DFT results

CrCu2ScN (P4/mmm, No. 123) was studied in GGA-PBEsol (remark: doubtful: a reported test of magnetic order or of stability may not show what is said of it), where its max. atomic spin moment ms equals 0.937 μ_B.
CuSeO3 (P2_1/m, No. 11) (using the AgSeO3 cell parameters) was studied in HSE06, where its max. atomic spin moment ms equals 0.688 μ_B. When CuSeO3 (P21/c) is measured, the ordered moment is 0.73 μB (for Cu, the larger of two copper sites' moments, at 1.5 K, by neutron diffraction, on a powder and a single crystal).
Within LDA, CaMgVI6 (P312, No. 149) ((0001) in-plane biaxial strain of -1%) is found to have a max. atomic spin moment ms of 2.473 μ_B.
Sr2CrTaO6 (I4/m) was studied in mBJ (remark: not the ground state), where its max. atomic spin moment ms equals 2.699 μ_B.
Within PBEsol+U, AgMn2InTe4 (I-42m, No. 121) ((001) in-plane biaxial strain of -0.75%) is found to have a max. atomic spin moment ms of 4.545 μ_B.
LiFeF4 (Cmmm) (-0.8% uniaxial strain along [100]) was studied in r2SCANh, where its max. atomic spin moment ms equals 4.187 μ_B, its energy difference ΔE with respect to the unstrained lattice equals 0.394 meV per atom and its longitudinal stress in uniaxial tension (+) or compression (−) equals -1.504 GPa.
Within r²SCAN, Fr2RhF5 (P4/mmm, No. 123) ((001)-plane biaxial strain: -3%, cell clamped out of plane) is found to have a max. atomic spin moment ms of 0.000 μ_B, an energy difference ΔE with respect to the unstrained lattice of 6.405 meV per atom and a mean in-plane stress σ∥ (positive = tensile) of -1.580 GPa.
BaSr2NiO4 (C2/c, No. 15) was studied in r2SCAN+rVV10, where its max. atomic spin moment ms equals 1.368 μ_B and its excess enthalpy over a mechanical mixture of R-3c Ba3NiO4 and R-3c Sr3NiO4 equals 19.57 meV per atom.
Rh5Co (P4/mmm, No. 123) (P = 3 GPa) was studied in r²SCAN (remark: doubtful: a reported test of magnetic order or of stability may not show what is said of it), where its max. atomic spin moment ms equals 2.174 μ_B.
Within AM05, Bi2CrInO6 (R3, No. 146) is found to have a max. atomic spin moment ms of 2.751 μ_B.
LiRuF6 (P312, No. 149) ((11-20)-plane biaxial strain: +3%, cell clamped out of plane) was studied in r2SCAN+D3(BJ), where its max. atomic spin moment ms equals 1.835 μ_B, its energy difference ΔE with respect to the unstrained lattice equals 5.229 meV per atom and its mean in-plane stress σ∥ (positive = tensile) equals 2.204 GPa.
Within r²SCAN, Cs3CuF6 (P-1, No. 2) (P = 4 GPa) is found to have a max. atomic spin moment ms of 1.227 μ_B.
CuV2O6 (P-1, No. 2) (-1% uniaxial strain parallel to [001]) was studied in r²SCAN, where its max. atomic spin moment ms equals 0.661 μ_B, its energy difference ΔE with respect to the unstrained lattice equals 0.253 meV per atom and its longitudinal stress in uniaxial tension (+) or compression (−) equals -0.683 GPa. Experimentally, unstrained CuV2O6 (triclinic, P-1) has an ordered moment of 0.72 μB (for Cu, 0 K, powder neutron diffraction with NMR extrapolation).
Within HSE03, Mo2SSe3 (C2/m, No. 12) (using the Zr2SSe3 cell parameters) is found to have a max. atomic spin moment ms of 1.904 μ_B.
KNdTe2 (R-3m, No. 166) was studied in PBEsol+U, where its max. atomic spin moment ms equals 3.023 μ_B.
Within HSE06, CoPtF6 (R-3, No. 148) ((10-10) in-plane biaxial strain of -0.8%) is found to have a max. atomic spin moment ms of 2.739 μ_B, an energy difference ΔE with respect to the unstrained lattice of 0.406 meV per atom and a mean in-plane stress σ∥ (positive = tensile) of -0.623 GPa.
wolframite-type NiMoO4 ((010) in-plane biaxial strain of +2%) was studied in HSE06 (remark: not the ground state), where its max. atomic spin moment ms equals 1.755 μ_B, its energy difference ΔE with respect to the unstrained lattice equals 7.329 meV per atom and its mean in-plane stress σ∥ (positive = tensile) equals 5.407 GPa. In experiments on unstrained NiMoO4 (C2/m), the ordered moment is 1.62 μB (for Ni, 1.5 K, neutron powder diffraction).
Cs2NiF5 (P4/mmm) (-2.4% uniaxial strain along [001]) was studied in PBEsol+U, where its max. atomic spin moment ms equals 2.197 μ_B.
Within HSE06, Ba2RuTlO6 (Fm-3m) (on the lattice of Ba2RuAlO6) is found to have a max. atomic spin moment ms of 1.728 μ_B.
BaSr2NiSi2O8 (P-3m1, No. 164) was studied in PBEsol+U, where its max. atomic spin moment ms equals 1.833 μ_B.
Na2TiCrS4 (P2/m, No. 10) was studied in HSE06, where its max. atomic spin moment ms equals 3.036 μ_B.
Within r²SCAN, AcCuTeO6 (P312, No. 149) is found to have a max. atomic spin moment ms of 1.030 μ_B.
Within HISS, Fr2MnCl6 (Fm-3m) is found to have a max. atomic spin moment ms of 3.341 μ_B.
BaFeSO6 (P312, No. 149) was studied in r2SCAN+rVV10, where its max. atomic spin moment ms equals 1.698 μ_B.
Within HISS, VTe2 (P-3m1, No. 164) is found to have a max. atomic spin moment ms of 2.037 μ_B.
CsLiMnTe2 (I-4m2) was studied in WC (remark: not the ground state), where its max. atomic spin moment ms equals 4.342 μ_B.
Within HSE06, TiPdTe4 (P-3m1, No. 164) (using the PtPdTe4 cell parameters) is found to have a max. atomic spin moment ms of 0.498 μ_B.
Within GGA-PBEsol, Cd2MnO3 (P63mc) (remark: not the ground state; doubtful: two programs disagree under PBEsol) is found to have a max. atomic spin moment ms of 3.882 μ_B.
Within GGA-PBEsol, Rb2V2BrCl5 (Amm2, No. 38) (remark: not the ground state; doubtful) is found to have a max. atomic spin moment ms of 1.885 μ_B and an excess enthalpy over a mechanical mixture of P63/mmc RbVBr3 and P63/mmc RbVCl3 of 2.069 meV per atom.
HfVPtS6 (P3m1, No. 156) was studied in HSE06, where its max. atomic spin moment ms equals 1.186 μ_B.
FeNiO3 (R-3, No. 148) was studied in HSE06, where its max. atomic spin moment ms equals 3.647 μ_B.
AgCuF6 (R-3, No. 148) ((11-20)-plane biaxial strain: +2.4%, cell clamped out of plane) was studied in HISS, where its max. atomic spin moment ms equals 1.323 μ_B, its energy difference ΔE with respect to the unstrained lattice equals 4.928 meV per atom and its mean in-plane stress σ∥ (positive = tensile) equals 2.535 GPa.